DFT results

crystal; symmetry; system; method; remark; highest optical phonon frequency at Γ [cm-1]; experiment
calcium cyanamide; R-3m, rhombohedral; -; PBEsol; without LO-TO splitting; 2074; highest zone-centre phonon = 2031 cm⁻¹ (powder, IR absorption)
antifluorite rubidium selenide; Fm-3m, cubic; -; PBEsol; without LO-TO splitting; 100; -
hexagonal La2O3; P-3m1; at 8 GPa; PBEsol; without LO-TO splitting; 461; La2O3 (P-3m1) at ambient pressure: highest zone-centre phonon = 408 cm⁻¹ (single crystal, Raman spectroscopy)
niobium monoxide; Pm-3m, cubic; -; LDA; without LO-TO splitting; 530; -
magnesium aluminate spinel; Fd-3m, cubic; -3% uniaxial strain along [001]; PBEsol; without LO-TO splitting; 752; unstrained MgAl2O4 (cubic spinel, Fd-3m): highest zone-centre phonon = 768 cm⁻¹ (single crystal, confocal Raman)
TaWCu2 intermetallic; Fm-3m, cubic; -; PET-MAD-S 1.6 (machine-learned potential); without LO-TO splitting; 172; -
ordered AlAs0.5Sb0.5; P-4m2, tetragonal; +2% biaxial strain in the (001) plane, other dimensions held; PBEsol+SOC; without LO-TO splitting; 339; -
KTaO3; Pm-3m; at 2 GPa; PET-OMAD-S (machine-learned potential); without LO-TO splitting; 540; KTaO3 (cubic perovskite, Pm-3m) at ambient pressure: highest zone-centre phonon = 838 cm⁻¹ (232 K, infrared reflectance)